Computed values

orthorhombic TlCaI₃ in Cmcm by DFT-HSE06 -> theoretical smallest direct band-gap energy Eg,dir 4.30 eV
tetragonal CuIn₅S₈ in P-42m by DFT-HSE06 -> theoretical smallest direct band-gap energy Eg,dir 1.54 eV, bandgap calculated with spin–orbit coupling (SOC) 1.52 eV [experimental value: CuIn5S8 (alloy, Fd-3m): smallest direct gap = 1.62 eV (300 K, photoresponse edge of a surface barrier), band gap = 1.3 eV (optical absorption)]
tetragonal Ag₂BeGeS₄ in I-42m by DFT-HSE06 -> theoretical smallest direct band-gap energy Eg,dir 1.85 eV, bandgap calculated with spin–orbit coupling (SOC) 1.85 eV, ρ 4.45 g/cc, energy above the convex hull of competing phases 52 meV per atom
cubic ordered In₀.₇₅Al₁.₂₅O₃ in Ia-3d by HSE06+D3 -> theoretical smallest direct band-gap energy Eg,dir 4.53 eV, bandgap calculated with spin–orbit coupling (SOC) 4.46 eV, ρ 5.52 g/cc, energy above the convex hull of competing phases 64 meV per atom